Calculated properties

r2SCAN meta-GGA gives monoclinic InGaS<sub>2</sub>Se (Cm, monoclinic) a directional harmonic mean hole mass ⟨1/m<sub>h</sub>*⟩⁻¹ of 0.898 m0.
SOGGA gives AlB2-type ZrB2 (P6/mmm) (+2.25% shear strain between [11-20] and [1-100]) a density of electronic states g(E) within roughly 0.2 eV on either side of the Fermi level of 0.102 states/eV per atom, an E<sub>strain</sub> of 4.378 meV/atom and a tangential stress of 6.173 GPa.
r²SCAN+SOC predicts that hexagonal Y<sub>3</sub>ZnAl<sub>3</sub>Si<sub>2</sub> (P-62m, hexagonal) has a density of electronic states g(E) within roughly 0.2 eV on either side of the Fermi level of 0.357 states/eV per atom.
DFT (PBEsol) predicts that cubic LaYOs<sub>4</sub> (F-43m, cubic) has a ρ of 15.03 g/cc, a mean nearest-neighbour (NN) spacing of 2.833 Å, a cell length a of 7.589 Å and a ⟨d<sub>NN</sub>⟩ (Os site, 6-fold coordination) of 2.683 Å.
DFT (PBEsol) predicts that rhombohedral NaRhBr<sub>6</sub> (R-3, rhombohedral) has a c<sub>33</sub> of 42.39 GPa, a c<sub>44</sub> of 5.82 GPa, an isotropic Poisson ratio (VRH) of 0.361, an isotropic aggregate V<sub>P</sub> of 2.522 km s⁻¹, a shear sound speed (polycrystalline) of 1.177 km s⁻¹ and a Debye characteristic temperature from elastic data of 132.6 K.
HSEsol+SOC gives monoclinic ordered Cd<sub>0.25</sub>Zn<sub>0.75</sub>Te (Pm, monoclinic) (on the lattice of MgZn3Te4) a theoretical min. direct gap of 1.581 eV.
HSE06 hybrid DFT gives rhombohedral CdGeBr<sub>6</sub> (R-3, rhombohedral) (on the lattice of CdSiBr6) a theoretical min. direct gap of 1.625 eV.
DFT-LDA predicts that Zr2N (Pnnm) (remark: doubtful: it includes the strain energy of another functional's geometry) has an E − E(P42/mnm) of 0.01 meV/atom.
PBEsol+SOC gives orthorhombic BaCdCu<sub>2</sub>O<sub>4</sub> (Cmmm, orthorhombic) (remark: doubtful: it includes the strain energy of another functional's geometry) an energy relative to the composition-weighted average of BaCu<sub>3</sub>O<sub>4</sub> and BaCd<sub>3</sub>O<sub>4</sub> in their Cmmm forms of 58.71 meV/atom.
DFT (PBEsol) gives tetragonal HfTaCu (P4/mmm, tetragonal) an atomic volume of 17 Å³ per atom.
PET-OMat-S (machine-learned potential) predicts that Mg3SnTe4 (P4/mmm) has a c<sub>44</sub> of 22.74 GPa, an isotropic Poisson ratio (VRH) of 0.242, an isotropic aggregate V<sub>P</sub> of 3.983 km s⁻¹, a shear sound speed (polycrystalline) of 2.322 km s⁻¹ and a Debye characteristic temperature from elastic data of 251.4 K.
r2SCAN meta-GGA predicts that tetragonal ordered InP<sub>0.4</sub>As<sub>0.4</sub>Sb<sub>0.2</sub> (I-4m2, tetragonal) has a cell length a of 4.328 Å, a unit cell dimension c of 30.54 Å, a ρ of 5.270 g/cc and a mean nearest-neighbour (NN) spacing of 2.626 Å.
HSE06 hybrid DFT gives orthorhombic HfTiCN (Pmn2<sub>1</sub>, orthorhombic) a theoretical VBM–CBM gap of 0.0 eV.
HISS gives monoclinic bismuth bromide (C2/m, monoclinic) (-0.5% biaxial strain in the (001) plane) a theoretical min. direct gap of 3.749 eV.
HSE06 hybrid DFT gives tetragonal Nb<sub>5</sub>Fe (P4/mmm, tetragonal) an atomic volume of 17 Å³ per atom.
LAK gives LiHfPtAl (F-43m) a theoretical min. direct gap of 2.212 eV.
r2SCAN meta-GGA gives monoclinic lithium orthotantalate (C2/m, monoclinic) (-2% biaxial strain in the (001) plane) a theoretical VBM–CBM gap of 3.0 eV. In the lab, unstrained Li3TaO4 (alloy, Fm-3m) shows a band gap of 4.65 eV.
r2SCAN meta-GGA gives hexagonal Ti<sub>6</sub>SnTe<sub>2</sub> (P-62m, hexagonal) an atomic volume of 19 Å³ per atom.
HSE06 hybrid DFT gives Mn3HgTe4 (Pm) (remark: not the ground state) a highest spin moment of any atom of 4.544 Bohr magnetons.
r2SCAN meta-GGA predicts that tetragonal Ga<sub>2</sub>PBi (I-42d, tetragonal) has an atomic volume of 25 Å³ per atom.
DFT (PBEsol) gives hexagonal CdPbSSe (P-6m2, hexagonal) (remark: without LO-TO splitting) a maximum zone-center phonon frequency (no LO-TO splitting) of 230 cm^-1.
rVV10 predicts that monoclinic ordered InSe<sub>0.5</sub>S<sub>0.5</sub> (P2/m, monoclinic) has a formation energy from the elements of -0.5 eV/atom.
r2SCAN meta-GGA predicts that RbK3Po2 (P-4m2) has an average electron effective mass of 0.27 m0.
r2SCAN meta-GGA gives stannite-type copper cadmium tin sulfide (-1.2% uniaxial strain along [001]) an average strain perpendicular to the loading direction of 0.470 %.